- monoclinic Li2SbF5 (space group Cm): r²SCAN net magnetization 0.00 μB/atom
- wolframite-type scandium niobate (space group P2/c): r²SCAN mean discharge potential against lithium with a lower cut-off of 0.05 V 0.94 V, specific capacity Q for Li at potentials ≥ 0.05 V 664 mAh/g, relative volume change upon reaction with lithium down to 0.05 V 52 %
- tetragonal MoY2O6 (space group I-42m): r²SCAN mean atomic volume 14.2 Å3/atom; vs observed: MoY2O6 (C2/c): volume = 12.70 Å³/atom (diffraction)
- tetragonal In3Rh4Sc (space group I4/mmm): r²SCAN ΔEf -0.72 eV atom⁻¹
- NiIrSi (space group Pnma): PBEsol ΔEf -0.58 eV atom⁻¹
- triclinic Sn2Hg3Ag4Se9 (space group P1): r²SCAN+rVV10 B0 35 GPa
- orthorhombic CrFeMgO4(001) (space group Imma): r²SCAN+U surface energy γ 1.39 J/m²
- orthorhombic SbO3H (space group Fdd2): HSE06 theoretical Eg^dir 3.16 eV
- orthorhombic Zn5Pd4Sr2 (space group Fmmm): r²SCAN net magnetization 0.00 μB/atom
- orthorhombic Zn2Au4Y3(120) (space group Amm2): r²SCAN surface energy γ 1.18 J/m²
- monoclinic VHfO4 (space group P2/c): r²SCAN+U net magnetization 0.00 μB/atom
- Ca5Si2N6 (space group C2/c): HSE06 theoretical Eg^dir 3.54 eV
- orthorhombic HgZr3O(130) (space group Cmcm): r²SCAN surface energy γ 1.51 J/m²
- tetragonal In2GeS(110) (space group I-42d): r²SCAN surface energy γ 0.50 J/m²
- cubic SnMnCu2 (space group Fm-3m): r²SCAN+DMFT at 600 K with a fixed double counting, paramagnetic gap in the paramagnetic DMFT spectral function 0.0 eV, largest instantaneous local magnetic moment along one axis from DMFT 3.65 Bohr magnetons, maximum persistent local magnetic moment along one axis in the paramagnetic state (DMFT) 3.53 Bohr magnetons
- orthorhombic Al2Co3Ge2 (space group Immm): r²SCAN B0 159 GPa